Mo2F5 in C2/c by HSE06 (remark: not the ground state) -> calculated bandgap energy 2.7 eV
potassium bromide (KBr) in Fm-3m, lattice fixed to that of KI by GW (G₀W₀@PBE) -> calculated bandgap energy 6.8 eV; vs expt.: unstrained KBr (Fm-3m): band gap 7.6 eV
ordered W0.5Mo0.5S2 in Cc, lattice fixed to that of WMoSe4 by PBE -> calculated bandgap energy 0.6 eV; vs expt.: unstrained W0.5Mo0.5S2 (alloy, P63/mmc): band gap 1.4 eV (photoluminescence at ambient conditions)
cubic barium metastannate in Pm-3m by PBE -> calculated bandgap energy 0.3 eV; vs expt.: band gap 2.99 eV (cubic perovskite, single crystal, 300 K, optical absorption)